When CdAlNO [Pmc21] (on the lattice of ZnAlNO) is calculated with PBEsol (remark: doubtful), the directionally averaged hole effective mass (harmonic mean) is 0.829 mₑ. When PbNiBiF [P4/nmm] (+0.75% uniaxial strain along [001]) is calculated with HSE06 (remark: doubtful: the k-mesh, or the interpolation on it, may be too coarse), the D(E) averaged from about 0.2 eV below to about 0.2 eV above E_F is 0.366 states/eV per atom. When CaMnO2 [P4/mmm] (same cell size and shape as CaFeO2) is calculated with r²SCAN, the magnetization M is 0.91 μB per atom. We ran HSE12+SOC on ordered CaAl1.5Ga2.5 [Amm2] and found that its theoretical bandgap energy is 0.00 eV. When antifluorite Mg2Ge [Fm-3m] (+2% axial strain in the [001] direction) is calculated with HSE06, the theoretical density is 3.072 g/cm^3, the average nearest-neighbor distance ⟨d_NN⟩ is 2.772 Å, the minimum first-shell distance around Mg is 2.772 Å, the maximum first-shell Mg–neighbour separation r_max is 2.772 Å and the average Poisson strain is -0.392 %. When unstrained Mg2Ge (Fm-3m) is measured, the density is 3.086 g/cm³. When PuGa [Pm-3m] is calculated with LDA, the D(E) averaged from about 0.2 eV below to about 0.2 eV above E_F is 2.771 states/eV per atom, the ⟨v_F⟩ is 1.535 10⁵ m/s, the degree of spin polarisation around E_F is 66.64 % and the max. atomic spin moment m_s is 4.870 Bohr magnetons. When Au2Cu3NiSn2 [Amm2] is calculated with r²SCAN+rVV10, the formation energy per atom is 0.02 eV per atom. We ran HSE06 on LaGaPBi [C222_1] (remark: doubtful: it includes the strain energy of another functional's geometry) and found that its formation energy per atom is -0.78 eV per atom. When RbRhS2 [R-3m] is calculated with PBEsol+DMFT, the largest lasting magnetic moment of any d shell in the paramagnetic regime is 0.033 Bohr magnetons and the max. d-shell μ_inst is 1.163 Bohr magnetons. We ran PBEsol on BaAlCuS3 [Cmcm] and found that its formation energy per atom is -1.22 eV per atom. When GeHfO3 [Pm-3m] (at 6 GPa) is calculated with PBEsol, the electron band mass is 0.27 mₑ. We ran PBEsol on HfNiGa2 [Cmcm] and found that its average volume per atom is 14.8 Å^3/atom. When HfNiGa2 (I4mm) is measured, the volume is 15.16 Å³/atom (diffraction).